Simulation summary

At the r2SCAN level, Co [P6/mmm] shows a magnetic moment per atom of 1.78 Bohr magnetons per atom. Experiment gives Co (P63/mmc) a saturation moment per atom of 1.72 μB (single crystal, Magnetization curves down to 2.4 K).
At the r2SCAN level, Pu2BiRb3O9 [#156] shows a magnetic moment per atom of 0.13 Bohr magnetons per atom.
At the r2SCAN level, Ga2Rh4MnMg [#123] shows a magnetic moment per atom of 0.00 Bohr magnetons per atom.
According to r²SCAN+U, PbCo(SeO4)2 [C2/m] has a magnetic moment per atom of 0.00 Bohr magnetons per atom.
According to r2SCAN, PaHgF6 [#225] has a magnetic moment per atom of 0.12 Bohr magnetons per atom.
At the r2SCAN level, Mn12YC6 [#166] shows a magnetic moment per atom of 0.00 Bohr magnetons per atom.
According to r²SCAN+U, V2Ni2SrO8 [#148] has a magnetic moment per atom of 0.00 Bohr magnetons per atom.
At the r2SCAN level, Sn3FeSr [#107] shows a magnetic moment per atom of 0.38 Bohr magnetons per atom.
According to r²SCAN+rVV10, C8H6Cl4CuN4 [P21/c] has a magnetic moment per atom of 0.00 Bohr magnetons per atom.
According to r2SCAN, Al2CrV3 [#65] has a magnetic moment per atom of 0.00 Bohr magnetons per atom.
At the r²SCAN+U level, vanadium oxydifluoride [#1] shows a magnetic moment per atom of 0.08 Bohr magnetons per atom.
According to r²SCAN+U, HgCoPuO6 [P-31c] has a magnetic moment per atom of 0.00 Bohr magnetons per atom.
According to r2SCAN, NiFeTa2 [#38] has a magnetic moment per atom of 0.00 Bohr magnetons per atom.
At the r²SCAN+rVV10 level, NpAc2K2S6 [#12] shows a magnetic moment per atom of 0.27 Bohr magnetons per atom.
According to r2SCAN, CrAlIn2S6 [#15] has a magnetic moment per atom of 0.00 Bohr magnetons per atom.
According to r²SCAN+U, PuSc2FeO8 [#65] has a magnetic moment per atom of 0.00 Bohr magnetons per atom.